{"compound": "tetragonal Ni3Al5", "space_group": "P4/mmm", "system": "+2% (001) biaxial strain", "method": "PET-MAD-S 1.6 (machine-learned potential)", "volume [Å³ per atom]": 13}
{"compound": "tetragonal Sr2Co2O5", "space_group": "P4/mmm", "method": "LAK", "density of states within about 0.2 eV of the Fermi level [states/eV per atom]": 0.439, "spin polarisation near the Fermi level [%]": -80.02, "largest spin moment on one atom [μB]": 2.828, "measured": "SrCoO2.5 (Ima2): ordered moment 3.12 μB (for Co, give or take 0.13, the larger of two, on the octahedral site, at 10 K, by neutron diffraction, on a powder)"}
{"compound": "wurtzite GaN", "system": "-0.5% [0001] uniaxial strain", "method": "GW (G0W0@PBE)", "theoretical smallest direct gap [eV]": 3.144, "measured": "unstrained GaN (hexagonal, P63mc): band gap 3.4 eV"}
{"compound": "trigonal IrCo2Ni", "space_group": "P3m1", "system": "+1% axial strain along [1-100] at fixed cross-section", "method": "PET-OMat-S (machine-learned potential)", "energy relative to the unstrained cell [meV/atom]": 1.423, "uniaxial stress, positive in tension [GPa]": 3.715}